{"compound": "InGa2Al3As6", "space_group": "Pmm2", "system": "Si substituting for In, 1 in 4", "method": "r²SCAN", "length of lattice vector a [Å]": 4.041, "unit cell dimension b [Å]": 12.20, "unit cell dimension c [Å]": 5.716, "⟨d⟩ from the doped site to its 4 NNs [Å]": 2.409, "volumetric strain based on volume per atom [%]": -0.955}
{"compound": "Cd₇SeTe₇Zn", "space_group": "Pmm2, no. 25", "method": "HSE", "E_onset (α = 10 μm⁻¹) [eV]": 2.811, "reflectivity at 589 nm [%]": 24.06, "refractive index at 589 nm": 2.905, "refractive index at 193 nm": 2.042}
{"compound": "MoNi₅ (101̄0)", "space_group": "P6̄2m, no. 189", "system": "3.8 Å thick", "method": "EAM (force field)", "specific surface energy [J/m²]": 1.85}
{"compound": "CGe₂Si₉", "space_group": "Cm, no. 8", "system": "neutral V_Si center (site 2 of 5), supercell size: 48 atoms, reference: pure elements", "method": "r²SCAN", "remark": "doubtful", "formation enthalpy [eV]": 2.61}
{"compound": "F₃InMn", "space_group": "C2/m, no. 12", "method": "MACE-MPA-0 (machine-learned potential)", "remark": "not the ground state", "volume [Å³ per atom]": 20.2}
{"compound": "GeLa₂SiZn₂", "space_group": "C222₁, no. 20", "method": "GGA-PBEsol", "density [g/cm3]": 6.431, "mean nearest-neighbor separation [Å]": 2.685, "length of lattice vector a [Å]": 6.014, "unit cell dimension b [Å]": 14.54, "unit cell dimension c [Å]": 6.014, "average nearest-neighbor distance around Si (CN = 3) [Å]": 2.418}
{"compound": "BCd₃O₇P", "space_group": "Cm, no. 8", "method": "SevenNet-l3i5 (machine-learned potential)", "formation energy per atom [eV per atom]": -1.78}
{"compound": "2H-WSe2", "space_group": "P63/mmc", "method": "rev-vdW-DF2", "calculated electronic band gap [eV]": 0.94, "expt.": "band gap = 1.2 eV (indirect)"}
{"compound": "Cs₃FO₄S", "space_group": "P4̄3m, no. 215", "system": "Se_F center, 1 out of 4", "method": "r²SCAN", "remark": "doubtful: differences from other cells or methods may come from unequal k-meshes, smearings or other settings", "largest local magnetic moment (spin contribution) [Bohr magnetons]": 0.777}
{"compound": "Co₂H₃Mo₂NaO₁₀", "space_group": "C2/m, no. 12", "system": "Cu_Co center, 1 out of 4", "method": "optPBE-vdW", "remark": "doubtful: the cells may be in different spin or electronic states, so their differences needn't come from the stated change", "calculated widest band gap in the vicinity of the Fermi level [eV]": 0.492, "calculated gap between the highest occupied and lowest unoccupied levels [eV]": 0.171}
{"compound": "Ba₂CaO₆Se (110)", "space_group": "Fm3̄m, no. 225", "system": "5.8 Å thick", "method": "GGA-PBEsol", "electron affinity [eV]": 2.99}
{"compound": "Fe₃Ni₈", "space_group": "C2/m, no. 12", "method": "HSE", "density of states N(E) averaged over approximately EF ± 0.4 eV [states/eV per atom]": 0.240, "spin polarisation near the Fermi level [%]": -13.43, "largest local magnetic moment (spin contribution) [Bohr magnetons]": 3.410}
{"compound": "RbSb", "space_group": "P2₁/c, no. 14", "method": "GGA-PBEsol", "formation energy per atom [eV per atom]": -0.42, "expt.": "RbSb (P212121): formation enthalpy = -100 kJ/mol (298.15 K, National Bureau of Standards selected value)"}
{"compound": "B₂CaRh₂ (010)", "space_group": "Fddd, no. 70", "system": "9.2 Å thick", "method": "r²SCAN", "work function φ [eV]": 4.22}
{"compound": "La₃MgY₂", "space_group": "P4/mmm, no. 123", "method": "GGA-PBEsol", "remark": "without LO-TO splitting", "ω_max(Γ) [1/cm]": 197}
{"compound": "BaSSr₂Te₂", "space_group": "C2/c, no. 15", "method": "GGA-PBEsol", "longitudinal sound velocity vl (polycrystalline) [km/s]": 3.780, "polycrystalline transverse sound velocity [km/s]": 2.179, "elastic Debye temperature θD [K]": 220.7}
{"compound": "SrPbHf2O6", "space_group": "Amm2", "method": "HSE", "length of lattice vector a [Å]": 4.138, "unit cell dimension b [Å]": 8.216, "unit cell dimension c [Å]": 8.241}
{"compound": "As₄GaIn₅Sb₂", "space_group": "P3m1, no. 156", "system": "Si_As center (site 1 of 4), 1 out of 12", "method": "r²SCAN", "length of lattice vector a [Å]": 4.362, "unit cell dimension c [Å]": 21.57, "⟨d⟩ from the doped site to its 4 NNs [Å]": 2.578, "volumetric strain based on volume per atom [%]": -0.404}
{"compound": "CaO₃Ru", "system": "(001) film, ~8 Å thick", "method": "GGA-PBEsol", "remark": "doubtful", "work function φ [eV]": 4.26}
{"compound": "In5GaTeSe5", "space_group": "P3m1", "system": "neutral Ga-on-In antisite (site 4 of 5), 36-atom cell, from the pure elements", "method": "r2SCAN+rVV10", "remark": "doubtful: it includes the strain energy of another functional's geometry", "formation enthalpy [eV]": 0.09}
{"compound": "MoO₄P", "space_group": "Cmcm, no. 63", "system": "Mn_Mo center, 1 out of 8", "method": "GGA-PBEsol", "remark": "not the ground state", "total spin magnetic moment of the cell [Bohr magnetons]": 25, "largest local magnetic moment (spin contribution) [Bohr magnetons]": 4.189}
{"compound": "Hg2SeTe", "space_group": "P3m1", "system": "Br substituting for Te (site 1 of 3), 1 in 9", "method": "PET-OMAD-S+D3(BJ) (machine-learned potential)", "substitution energy E_sub [eV]": -0.77}
{"compound": "L12-ordered CoPt₃", "system": "Mg_Pt center, 1 out of 24", "method": "r²SCAN", "length of lattice vector a [Å]": 3.870, "⟨d⟩ from the doped site to its 12 NNs [Å]": 2.733, "volumetric strain based on volume per atom [%]": 0.043}
{"compound": "CN₂Nb₆ (101̄0)", "space_group": "P3̄1m, no. 162", "system": "9.2 Å thick", "method": "HSE", "calculated electronic band gap [eV]": 0.00}
{"compound": "SiBiTe3", "system": "neutral Si-on-Bi antisite in a sheet, 30-atom cell", "method": "HSE", "calculated widest band gap in the vicinity of the Fermi level [eV]": 0.802, "largest local magnetic moment (spin contribution) [Bohr magnetons]": 0.148}
{"compound": "CsZnAs", "space_group": "P-6m2", "system": "(11-20) surface, 8.4 Å film", "method": "HISS+SOC", "electron affinity [eV]": 1.76}
{"compound": "CoNiRu (100)", "space_group": "I4mm, no. 107", "system": "10.2 Å thick", "method": "r²SCAN", "specific surface energy [J/m²]": 2.39}
{"compound": "Ag₂GaInSr", "space_group": "Imm2, no. 44", "method": "HSE", "density of states N(E) averaged over approximately EF ± 0.2 eV [states/eV per atom]": 0.369}
{"compound": "Ag₄PdSr", "space_group": "F4̄3m, no. 216", "system": "La_Sr center, 1 out of 4", "method": "LDA", "remark": "doubtful: the average over energy may be far from the value at the Fermi level itself, and can even change the other way", "density of states N(E) averaged over approximately EF ± 0.4 eV [states/eV per atom]": 0.343}
{"compound": "In3Se2S2", "space_group": "Imma", "method": "PET-MAD-S 1.6 (machine-learned potential)", "bulk modulus B0 [GPa]": 57}
{"compound": "GaNb₆Pd", "space_group": "Pm3̄, no. 200", "system": "neutral Pd_Ga center, supercell size: 32 atoms, reference: pure elements", "method": "GGA-PBEsol", "formation enthalpy [eV]": -0.12}
{"compound": "K₂PbSSe (010)", "space_group": "P2₁/m, no. 11", "system": "10.8 Å thick", "method": "HSE", "mean nearest-neighbor separation [Å]": 2.815, "separation of the film's two opposite outermost atomic planes [Å]": 10.06, "minimum interatomic distance [Å]": 2.511}